DFT results

monoclinic SnPb4Se4Te (space group Cm), Se_Pb (q = 0) (site 3 of 4), 30 atoms per supercell by optB86b-vdW (remark: doubtful) => net spin moment of the cell 0.370 μB, largest spin moment on one atom 0.093 μB
trigonal BeSe (space group P-3m1), As_Se, sublattice concentration 1/18 by rMS-RPBEl (remark: doubtful: the moment doesn't fit the electron count, so bands are partly filled on this k-mesh) => net spin moment of the cell 0.776 μB, largest spin moment on one atom 0.150 μB
D019 Fe3Ge (space group P63/mmc) by HSEsol => net spin moment of the cell 48.37 μB, largest spin moment on one atom 2.843 μB [observed: ordered moment = 2 μB (hexagonal kagome, Mn3Sn type, for Fe)]
orthorhombic ordered BaSe0.25Te0.75 (space group Cmmm), v_Te (q = 0) (site 2 of 2), 32 atoms per supercell by DFT-PBEsol (remark: doubtful: the moment doesn't fit the electron count, so bands are partly filled on this k-mesh) => net spin moment of the cell 1.219 μB, largest spin moment on one atom 0.030 μB
monoclinic Al6CuNi2Pt3 (space group P2/m), Fe_Ni, sublattice concentration 1/4 by DFT-r2SCAN (remark: doubtful) => net spin moment of the cell 1.672 μB
hcp Ni, Au_Ni, sublattice concentration 1/36 by DFT-r2SCAN (remark: doubtful) => net spin moment of the cell 23.47 μB
rhombohedral InSc5YN7 (space group R3m), Pb_Sc (site 2 of 5), sublattice concentration 1/15 by DFT-PBEsol (remark: doubtful) => net spin moment of the cell 0.339 μB, largest spin moment on one atom 0.067 μB
kesterite-type SnZnCu2S4, Fe_Zn, sublattice concentration 1/4 by DFT-r2SCAN => net spin moment of the cell 4 μB, largest spin moment on one atom 3.317 μB
cubic ZrBaO3, Bi_Ba, sublattice concentration 1/8 by DFT-PBEsol (remark: doubtful) => net spin moment of the cell 0.098 μB, largest spin moment on one atom 0.012 μB
orthorhombic MoWSSe3 (space group Pmm2), Mo_Se (q = 0) (site 2 of 3), 48 atoms per supercell by optB88-vdW => net spin moment of the cell 2.002 μB, largest spin moment on one atom 1.690 μB
RbKAu2S2 (space group Amm2), As substituting for S (6-fold site), 1 in 8 by DFT-PBEsol => net spin moment of the cell 1 μB, largest spin moment on one atom 0.290 μB
tetragonal GaPd14Cr (space group P4/mmm), Cr_Pd (q = 0) (site 2 of 5), 32 atoms per supercell by DFT-PBEsol (remark: doubtful) => net spin moment of the cell 8.554 μB
tetragonal Ge2SiN4 (space group I41/amd), Ga_Ge, sublattice concentration 1/8 by DFT (LDA) (remark: doubtful) => net spin moment of the cell 0.000 μB, largest spin moment on one atom 0.000 μB
tetragonal TaCs2ClBr5 (space group I4mm), Ta-site vanadium, sublattice concentration 1/4 by DFT-r2SCAN => net spin moment of the cell 4 μB
CaTiO3 (space group Imma), As substituting for O (4-fold site), 1 in 24 by WC => net spin moment of the cell 1 μB, largest spin moment on one atom 0.495 μB
orthorhombic CuSiO3 (space group Pmma), Mg_Si, sublattice concentration 1/8 by DFT-r2SCAN (remark: not the ground state) => net spin moment of the cell 6 μB, largest spin moment on one atom 0.702 μB